Simulation summary

Q: What does GGA-PBE give for SrCaRuO4 in I4mm?
A: The ΔEf is -2.10 eV/atom.

Q: What does GGA-PBEsol give for NaCl-type terbium monoarsenide (+0.5% [110] uniaxial strain)?
A: The magnetic moment is 2.99 Bohr magnetons per atom.

Task: estimate the GGA-PBE result for tetragonal perovskite barium metatitanate (under an applied pressure of 2 GPa).
Answer: calculated band gap 1.89 eV
As measured, BaTiO3 (P4mm) has a band gap of 3.1 eV (undoped, approximate).

Q: What does r²SCAN give for HfSi2C3 in I-4m2?
A: The electron effective mass is 0.29 m₀.

Q: What does PET-OMat-S (machine-learned potential) give for In6As5Sb in Cm?
A: The Debye temperature from elastic wave velocities is 222.1 K.

Q: What does HSEsol give for Hf3GeO8 in Cm?
A: The calculated direct gap Eg,dir is 4.972 eV.

Task: estimate the rev-vdW-DF2 result for Fe3SSe2 in P4/nmm (biaxially strained by +1.6% in the (001) plane, cell otherwise fixed).
Answer: density of states within about 0.4 eV of the Fermi energy 0.698 states/eV per atom, electron spin polarization in an energy window around EF -1.99 %, maximum local spin moment 0.061 Bohr magnetons, elastic strain energy 5.040 meV per atom and mean biaxial stress (tension positive) 3.022 GPa

Task: estimate the RPBE result for zinc-blende InP in F-43m.
Answer: V/N 27.2 A^3/atom
As measured, InP (F-43m) has a volume of 25.41 Å³/atom (diffraction).

Q: What does LAK give for Sc2InAl3Cu3O12 in Cm?
A: The magnetic moment is 0.14 Bohr magnetons per atom.

Q: What does rigid-ion Morse (force field) give for CaZrO3 in Cm (-0.8% biaxial strain in the (010) plane) (remark: doubtful: it relaxed to a cell whose proportions differ from the given one's by over 8%)?
A: The V/N is 13.2 A^3/atom.
Experiment gives unstrained CaZrO3 (Pm-3m) a volume of 12.99 Å³/atom (diffraction).

Q: What does GGA-PBEsol give for RhCo in R-3m (at 8 GPa)?
A: The change in cell volume is -3.292 %.

Q: What does GGA-PBEsol give for HfZr4O10 in R-3m?
A: The calculated direct gap Eg,dir is 3.711 eV.